When C$_5$H$_8$N$_2$O$_5$ [P-1, triclinic] is calculated with r²SCAN+rVV10, the band gap pressure coefficient is -51.2 meV/GPa, the calculated dE_g/d ln V is 0.93 eV, the calculated derivative of the smallest direct gap with respect to ln V is 0.69 eV and the B is 18.2 GPa.

When Cs$_3$LaAc$_2$S$_6$ [C2/m, monoclinic] is calculated with r²SCAN+rVV10, the band gap pressure coefficient is -35.0 meV/GPa, the calculated dE_g/d ln V is 1.38 eV, the calculated derivative of the smallest direct gap with respect to ln V is 1.17 eV and the B is 39.4 GPa.

We ran r2SCAN meta-GGA on Sr$_4$RuO$_6$ [R-3c, rhombohedral] and found that its band gap pressure coefficient is -8.4 meV/GPa, its calculated dE_g/d ln V is 0.88 eV, its calculated derivative of the smallest direct gap with respect to ln V is 0.88 eV, its logarithmic volume derivative of the magnetic moment is 0.11 and its B is 105 GPa.

When SrZnCo(PO$_4$)$_2$ [P-1, triclinic] is calculated with r²SCAN+U, the band gap pressure coefficient is -8.7 meV/GPa, the calculated dE_g/d ln V is 0.75 eV, the calculated derivative of the smallest direct gap with respect to ln V is 0.70 eV, the logarithmic volume derivative of the magnetic moment is 0.01 and the B is 86.1 GPa.

When K$_2$Ce$_2$S$_5$ [Cmce, orthorhombic] is calculated with r²SCAN+rVV10, the band gap pressure coefficient is -0.5 meV/GPa, the calculated dE_g/d ln V is 0.02 eV, the calculated derivative of the smallest direct gap with respect to ln V is -0.01 eV and the B is 45.5 GPa.

We ran r²SCAN+rVV10 on CsCl$_4$ [P2$_1$/c, monoclinic] and found that its band gap pressure coefficient is 11.1 meV/GPa, its calculated dE_g/d ln V is -0.13 eV, its calculated derivative of the smallest direct gap with respect to ln V is -0.26 eV and its B is 12.0 GPa.

When KZn2(BO3)Cl2 [R32] is calculated with r2SCAN meta-GGA, the band gap pressure coefficient is 51.5 meV/GPa, the calculated dE_g/d ln V is -1.39 eV, the calculated derivative of the smallest direct gap with respect to ln V is -0.98 eV and the B is 27.0 GPa.

We ran r²SCAN+U on FeSnF6 [P-1] and found that its band gap pressure coefficient is -17.6 meV/GPa, its calculated dE_g/d ln V is 0.33 eV, its calculated derivative of the smallest direct gap with respect to ln V is 0.33 eV, its logarithmic volume derivative of the magnetic moment is -0.01 and its B is 18.7 GPa.

When TiCoIrSn [F-43m, cubic] is calculated with r2SCAN meta-GGA, the band gap pressure coefficient is 2.4 meV/GPa, the calculated dE_g/d ln V is -0.47 eV, the calculated derivative of the smallest direct gap with respect to ln V is -0.25 eV, the logarithmic volume derivative of the magnetic moment is 0.15 and the B is 195 GPa.

When BaAg$_2$SiSe$_2$S$_2$ [C2, monoclinic] is calculated with r²SCAN+rVV10, the band gap pressure coefficient is -32.7 meV/GPa, the calculated dE_g/d ln V is 1.42 eV, the calculated derivative of the smallest direct gap with respect to ln V is 1.46 eV and the B is 43.5 GPa.

We ran r2SCAN meta-GGA on Y2ZnS4 [Fd-3m] and found that its band gap pressure coefficient is -25.8 meV/GPa, its calculated dE_g/d ln V is 1.85 eV, its calculated derivative of the smallest direct gap with respect to ln V is 1.85 eV and its B is 71.9 GPa.

We ran r2SCAN meta-GGA on Sr$_4$Al$_6$CrO$_{16}$ [I-4m2, tetragonal] and found that its band gap pressure coefficient is -12.5 meV/GPa, its calculated dE_g/d ln V is 1.17 eV, its calculated derivative of the smallest direct gap with respect to ln V is 1.17 eV and its B is 93.8 GPa. Experiment gives Sr4Al6CrO16 (sodalite type) a bulk modulus of 78 GPa.

We ran r²SCAN+U on BaNd$_2$NiO$_5$ [Immm, orthorhombic] (remark: 4f levels left out; 4f moments left out) and found that its band gap pressure coefficient is -34.0 meV/GPa, its calculated dE_g/d ln V is 4.46 eV, its calculated derivative of the smallest direct gap with respect to ln V is 4.44 eV, its logarithmic volume derivative of the magnetic moment is 0.04 and its B is 131 GPa.

When pyrite-type manganese diselenide is calculated with r2SCAN meta-GGA, the band gap pressure coefficient is -61.9 meV/GPa, the calculated dE_g/d ln V is 3.48 eV, the logarithmic volume derivative of the magnetic moment is 0.24 and the B is 56.3 GPa. Experimentally, it has a bulk modulus of 56.1 GPa (powder, synchrotron X-ray diffraction in a diamond-anvil cell).

We ran r2SCAN meta-GGA on LaBiO$_4$ [P2$_1$/c, monoclinic] and found that its band gap pressure coefficient is 18.3 meV/GPa, its calculated dE_g/d ln V is -2.27 eV, its calculated derivative of the smallest direct gap with respect to ln V is -2.24 eV and its B is 124 GPa.

When Ba$_2$TbNbO$_6$ [I4/m, tetragonal] is calculated with r2SCAN meta-GGA (remark: 4f levels left out), the band gap pressure coefficient is 19.0 meV/GPa, the calculated dE_g/d ln V is -2.73 eV, the calculated derivative of the smallest direct gap with respect to ln V is -3.00 eV and the B is 144 GPa.

When Ba3VO5 [I4/mcm] is calculated with r²SCAN+U, the band gap pressure coefficient is -4.8 meV/GPa, the calculated dE_g/d ln V is 0.37 eV, the calculated derivative of the smallest direct gap with respect to ln V is 0.48 eV, the logarithmic volume derivative of the magnetic moment is 0.09 and the B is 76.5 GPa.

When Rb$_2$Te$_3$ [Pnma, orthorhombic] is calculated with r²SCAN+rVV10, the band gap pressure coefficient is 96.8 meV/GPa, the calculated dE_g/d ln V is -1.44 eV and the B is 14.8 GPa.

We ran r2SCAN meta-GGA on Sr$_2$Ir$_3$O$_8$ [C2/m, monoclinic] and found that its band gap pressure coefficient is -5.1 meV/GPa, its calculated dE_g/d ln V is 0.63 eV, its calculated derivative of the smallest direct gap with respect to ln V is 1.01 eV, its logarithmic volume derivative of the magnetic moment is 0.67 and its B is 123 GPa.

When Cs2SiSe2S [C2/m] is calculated with r²SCAN+rVV10, the band gap pressure coefficient is 30.2 meV/GPa, the calculated dE_g/d ln V is -0.50 eV, the calculated derivative of the smallest direct gap with respect to ln V is -1.04 eV and the B is 16.4 GPa.

We ran r²SCAN+rVV10 on Ba$_2$OI$_2$ [Ibam, orthorhombic] and found that its band gap pressure coefficient is -134 meV/GPa, its calculated dE_g/d ln V is 3.67 eV, its calculated derivative of the smallest direct gap with respect to ln V is 3.02 eV and its B is 27.3 GPa.

We ran r2SCAN meta-GGA on CaGe$_2$P$_2$ [P4$_2$mc, tetragonal] and found that its band gap pressure coefficient is -55.5 meV/GPa, its calculated dE_g/d ln V is 2.99 eV, its calculated derivative of the smallest direct gap with respect to ln V is 4.82 eV and its B is 53.9 GPa.

When platinum trifluoride (PtF$_3$) [R-3, rhombohedral] is calculated with r2SCAN meta-GGA, the band gap pressure coefficient is 7.2 meV/GPa, the calculated dE_g/d ln V is -0.30 eV, the calculated derivative of the smallest direct gap with respect to ln V is 0.51 eV, the logarithmic volume derivative of the magnetic moment is 0.00 and the B is 41.8 GPa.

When SrLaAgTe$_3$ [P2$_1$/m, monoclinic] is calculated with r²SCAN+rVV10, the band gap pressure coefficient is -48.3 meV/GPa, the calculated dE_g/d ln V is 1.76 eV, the calculated derivative of the smallest direct gap with respect to ln V is 1.52 eV and the B is 36.4 GPa.

We ran r2SCAN meta-GGA on CaCoN3 [C2/m] and found that its band gap pressure coefficient is -28.2 meV/GPa, its calculated dE_g/d ln V is 1.56 eV, its calculated derivative of the smallest direct gap with respect to ln V is 1.68 eV, its logarithmic volume derivative of the magnetic moment is 0.94 and its B is 55.1 GPa.

When Li$_{16}$Ta$_2$ON$_8$ [R-3, rhombohedral] is calculated with r2SCAN meta-GGA, the band gap pressure coefficient is 7.5 meV/GPa, the calculated dE_g/d ln V is -0.65 eV, the calculated derivative of the smallest direct gap with respect to ln V is -0.75 eV and the B is 87.6 GPa.

We ran r²SCAN+rVV10 on BaTb$_2$S$_4$ [Pnma, orthorhombic] (remark: 4f levels left out) and found that its band gap pressure coefficient is -42.3 meV/GPa, its calculated dE_g/d ln V is 2.72 eV, its calculated derivative of the smallest direct gap with respect to ln V is 2.72 eV and its B is 64.1 GPa.

We ran r²SCAN+U on Ba$_2$V$_3$O$_9$ [P2$_1$, monoclinic] and found that its band gap pressure coefficient is 15.3 meV/GPa, its calculated dE_g/d ln V is -0.75 eV, its calculated derivative of the smallest direct gap with respect to ln V is -0.91 eV, its logarithmic volume derivative of the magnetic moment is -0.07 and its B is 48.9 GPa.

We ran r²SCAN+U on BaCrSi4O10 [P4/ncc] and found that its band gap pressure coefficient is -13.0 meV/GPa, its calculated dE_g/d ln V is 1.10 eV, its calculated derivative of the smallest direct gap with respect to ln V is 1.10 eV, its logarithmic volume derivative of the magnetic moment is 0.05 and its B is 84.6 GPa.

We ran r²SCAN+rVV10 on Sb2TeSe2 [R3m] and found that its band gap pressure coefficient is -88.2 meV/GPa, its calculated dE_g/d ln V is 2.72 eV, its calculated derivative of the smallest direct gap with respect to ln V is 2.88 eV and its B is 30.8 GPa.

When silicon(IV) oxide (SiO$_2$) [Cmc2$_1$, orthorhombic] is calculated with r2SCAN meta-GGA, the band gap pressure coefficient is 94.5 meV/GPa, the calculated dE_g/d ln V is -2.43 eV, the calculated derivative of the smallest direct gap with respect to ln V is -2.58 eV and the B is 25.7 GPa. Experimentally, SiO2 (phase not stated) has a bulk modulus of 38 GPa (silica).

When Mn$_2$IBrCl$_2$ [R3m, rhombohedral] is calculated with r²SCAN+U+rVV10, the band gap pressure coefficient is -101 meV/GPa, the calculated dE_g/d ln V is 2.00 eV, the calculated derivative of the smallest direct gap with respect to ln V is 1.40 eV, the logarithmic volume derivative of the magnetic moment is 0.01 and the B is 19.8 GPa.